| crystal | space group | case | method | remark | cell volume per atom [Å^3/atom] | expt. |
|---|---|---|---|---|---|---|
| MnRhTe | F-43m | - | GGA-PBEsol | - | 19 | - |
| TiNbZn4 | F-43m, cubic | biaxially strained by -1.5% in the (001) plane | GGA-PBEsol | - | 14 | - |
| Nb2Pd | P4/nmm, tetragonal | - | GGA-PBEsol | - | 17 | - |
| CClF3 | Cmc21, orthorhombic | - | rVV10 | doubtful: two programs disagree under rVV10 | 16 | - |
| CoN | F-43m, cubic | - | LDA | - | 9 | - |
| Au3Mg | I4/mmm, tetragonal | under uniaxial strain of +1% in the [001] direction | OFR2 | - | 17 | unstrained Au3Mg (Cmcm): volume = 16.92 Å³/atom (diffraction) |
| CuAl3As2S2 | P-4m2, tetragonal | - | r²SCAN | - | 21 | - |
| C2Cl6Se | P21/m, monoclinic | under an applied pressure of 3 GPa | rev-vdW-DF2 | - | 21 | - |
| CsZn4As3 | P4/mmm, tetragonal | - | r²SCAN | - | 23 | volume = 23.08 Å³/atom (200 K, diffraction) |
| SrAuAg | C2/m, monoclinic | - | LDA | - | 23 | - |
| stannite Cu2CdGeSe4 | I-42m, tetragonal | biaxially strained by +1% in the (001) plane | r²SCAN | - | 23 | - |
| AgHBr2 | I4/mcm | - | WC | - | 20 | - |
| Mo3Au | Pm-3n, cubic | - | HSE03 | - | 16 | - |
| InGeTe3 | R-3, rhombohedral | biaxially strained by -4.5% in the (0001) plane | PET-MAD-S 1.6+D3(BJ) (machine-learned potential) | - | 29 | - |
| IrRh2Co2Cu3 | Fmmm, orthorhombic | - | GGA-PBEsol | - | 12 | - |
| Mo3S4Se2 | Cm, monoclinic | biaxially strained by -1.5% in the (001) plane | GFN1-xTB (tight binding) | doubtful: it relaxed to a cell whose proportions differ from the given one's by over 8% | 18 | - |